Simulation summary

compound & space group & case & method & remark & work function Φ [eV] & experiment \\
\hline
gold tin germanide (Au₃Sn₂Ge₂) & C2/m & (001) surface, 12.5 Å film & AM05 & - & 4.36 & - \\
(110) intermetallic ZrV₂Ru₃ surface & P4/mmm & 4.2 Å film & mBEEF & - & 4.36 & - \\
Pt5Ni4 & - & (001) film, about 8 Å thick ({210} on the underlying cubic axes) & DFT (PBEsol) & - & 5.04 & - \\
VSn2Se6 & R-3 & sheet, 1 layer & rVV10 & not the ground state; doubtful & 5.95 & - \\
PtPdTe3S & - & Cu substituting for Pt in a sheet, 1 in 4 & r2SCAN+rVV10 & doubtful & 4.76 & - \\
(001) intermetallic MgScZn₃ surface & Cmcm & 6.5 Å film & HSE06 hybrid DFT & - & 4.21 & - \\
(010) Au₂GeBi₂ surface & P1̄ & 18.0 Å film & DFT-LDA & - & 4.18 & - \\
(100) intermetallic Ca₃Ag₂Zn surface & Cmmm & 12.8 Å film & HSE06 hybrid DFT & - & 2.86 & - \\
palladium tin antimonide (Pd₆SnSb₂) & P6̄2m & (101̄0) surface, 6.4 Å film & MS-PBEl & - & 4.40 & - \\
(100) intermetallic MgAg₂Cu surface & I4/mmm & 8.0 Å film & r2SCAN meta-GGA & - & 4.04 & - \\
(100) intermetallic Ta₂Mo surface & C2/m & 16.0 Å film & DFT (PBEsol) & - & 4.01 & - \\
yttrium bismuth telluride (Y₂BiTe) & R3̄m & (112̄0) surface, 8.7 Å film & AM05 & - & 3.13 & - \\
CaMg2Ir & Cmcm & (100) surface, 10.6 Å film & DFT (PBEsol) & - & 3.42 & - \\
palladium nickel germanide (Pd₂NiGe₄) & R3̄m & (112̄0) surface, 7.7 Å film & HSE06 hybrid DFT & - & 4.65 & - \\
(112̄0) intermetallic SrMg₂Zn₂In₂ surface & R3̄m & 6.9 Å film & GAM & - & 3.60 & - \\
Zn3Al & P4/mmm & (110) surface, 5.9 Å film & DFT (PBEsol) & - & 4.47 & - \\
nickel zirconium phosphide (NiZrP₂) & P4/nmm & (100) surface, 5.4 Å film & AM05 & - & 4.05 & - \\
magnesium lanthanum phosphide (MgLa₂P₂) & P4/mbm & (100) surface, 11.5 Å film & HSE12s & - & 3.12 & - \\
titanium rhodium boride (Ti₂Rh₆B) & Fm3̄m & (111) surface, 4.5 Å film & DFT (PBEsol) & - & 5.14 & - \\
(110) intermetallic HfZrMoIr surface & F4̄3m & 4.6 Å film & r2SCAN+SOC & - & 4.16 & - \\
magnesium copper antimonide (MgCuSb) & P6₃mc & (101̄0) surface, 3.7 Å film & r2SCAN+SOC & - & 4.48 & - \\
zirconium oxide (Zr₃O₂) & R3̄c & (101̄1) surface, 13.8 Å film & DFT (PBEsol) & - & 2.95 & - \\
gold copper germanide (Au₂Cu₈Ge) & C2/m & (110) surface, 9.6 Å film & HISS & - & 4.42 & - \\
(101) intermetallic Ta₃IrRh₂ surface & P4/mmm & 11.0 Å film & r2SCAN meta-GGA & - & 4.32 & - \\
(100) intermetallic CaRuSn surface & P4/nmm & 9.0 Å film & DFT-LDA & - & 3.87 & - \\
yttrium nickel antimonide (YNi₂Sb₂) & - & thin film exposing the (100) face, about 9 Å thick (on the ordered crystal's own axes), with Cu for the outermost Ni & HSEsol & - & 4.39 & - \\
(110) gamma-iron disilicide surface & - & 9.4 Å film & r2SCAN meta-GGA & - & 4.82 & FeSi2 (Cmce): work function 4.7 eV (film, ultraviolet photoelectron spectroscopy) \\
yttrium zirconium arsenide (YZrAs) & P4/nmm & (100) surface, 8.1 Å film & HSE06 hybrid DFT & - & 3.64 & - \\
(101̄0) intermetallic SrAu₃ surface & R3̄m & 12.1 Å film & HISS & - & 3.69 & - \\
(100) intermetallic BaPd₅Ga₂ surface & Immm & 9.9 Å film & r2SCAN meta-GGA & - & 3.49 & - \\
(010) intermetallic Sr₂PdAg surface & P2₁/m & 4.6 Å film & HISS & - & 2.78 & - \\
(110) intermetallic Sc₅CoAg₄ surface & P4/mmm & 9.2 Å film & r2SCAN meta-GGA & - & 3.57 & - \\